Simulation summary

| Formula | Symmetry | Case | Theory | Average volume per atom [A^3/atom] | lab value |
|---|---|---|---|---|---|
| trigonal Cs3BiSbI9 | P3m1 | - | PET-OMat-S (machine-learned potential) | 50.5 | - |
| 2H-tungsten diselenide | - | uniaxial strain ε = +1.6% along [1-100] | PBE+D3(BJ) | 20.0 | unstrained WSe2 (P63/mmc): volume 20.26 Å³/atom (diffraction) |
| triclinic H12CuGeN2O6 | P-1 | - | r²SCAN+D3(BJ) | 6.9 | - |
| triclinic Si11GeN16 | P1 | - | r2SCAN | 10.6 | - |
| trigonal PbSi7C8 | P3m1 | at 5 gigapascals | r2SCAN | 10.9 | - |
| Ho3Co2Ga6 | Pmmn | - | PBE | 18.0 | - |
| monoclinic GaAl2P2As | Cm | +3% equibiaxial strain in (001) | GFN1-xTB (tight binding) | 22.9 | - |
| matlockite-type bismuth chloride oxide | - | - | PBE | 20.4 | volume 18.59 Å³/atom (diffraction) |